Simulation summary

BeSiBiSb [Cc] by HSE06 -> cell volume per atom 25.6 Å³/atom
MgHg2ZnTe4 [P3m1] by HSE06 -> cell volume per atom 33.4 Å³/atom
Bi2S2Se [Immm] by PET-OMat-S+D3(BJ) (machine-learned potential) -> cell volume per atom 29.3 Å³/atom
intermetallic HfScAu8Zn2 [P-1] by HSE06 -> cell volume per atom 17.6 Å³/atom
intermetallic Ni3Ga [I4/mmm] by r²SCAN+rVV10 -> cell volume per atom 10.9 Å³/atom
BeHg3S4 (beryllium mercury sulfide) [I-42m] by PET-OMat-S+D3(BJ) (machine-learned potential) -> cell volume per atom 22.2 Å³/atom
CsAuZnTe2 [Cmme] by r²SCAN+D3(BJ)-ATM -> cell volume per atom 34.2 Å³/atom
intermetallic V2Pd [Fd-3m] by PET-OMat-S (machine-learned potential) -> cell volume per atom 13.9 Å³/atom
WMo3SSe7 [P3m1] by GFN1-xTB (tight binding) (remark: doubtful: it relaxed to a cell whose proportions differ from the given one's by over 8%) -> cell volume per atom 19.4 Å³/atom
AgMgSbO4 [I-4] by PBEsol -> cell volume per atom 16.8 Å³/atom
intermetallic RuGa2 [Fddd], at 4.5 GPa by LDA -> cell volume per atom 13.3 Å³/atom
VRh [Pmma] by SevenNet-l3i5 (machine-learned potential) -> cell volume per atom 13.8 Å³/atom; vs experimental value: VRh (P4/mmm): volume = 13.58 Å³/atom (diffraction)
intermetallic SrMgAgSn2 [I-4m2] by r²SCAN+D3(BJ)+SOC -> cell volume per atom 25.9 Å³/atom
PtPd5 [P-6m2] by PET-OMat-S (machine-learned potential) -> cell volume per atom 15.4 Å³/atom
Cs2PbBr4 (cesium lead bromide) [C2/m], -1% equibiaxial strain in (010) by PET-OMat-S (machine-learned potential) -> cell volume per atom 42.0 Å³/atom
Y2SbTe [R3m] by optB88-vdW -> cell volume per atom 30.2 Å³/atom
CaMg2AsBi [P3m1] by PBEsol -> cell volume per atom 26.1 Å³/atom
In4Co4BiSb3 (indium cobalt bismuth antimonide) [P-43m] by HSE06 -> cell volume per atom 19.4 Å³/atom
intermetallic Nb3Pt4 [I4/mmm] by MACE-MPA-0 (machine-learned potential) -> cell volume per atom 16.8 Å³/atom
Sr2Ag2PAs [P-6m2] by PBEsol -> cell volume per atom 23.3 Å³/atom
SnGe2SeTeS [Cm] by PBEsol -> cell volume per atom 24.2 Å³/atom
HgSc2Se2Te2 [C2] by PET-OMat-S (machine-learned potential) -> cell volume per atom 34.4 Å³/atom
intermetallic CaMg [Pm-3m] by HSE06 -> cell volume per atom 31.8 Å³/atom
CsAgTe (cesium silver telluride) [P4/nmm] by BEEF-vdW -> cell volume per atom 38.1 Å³/atom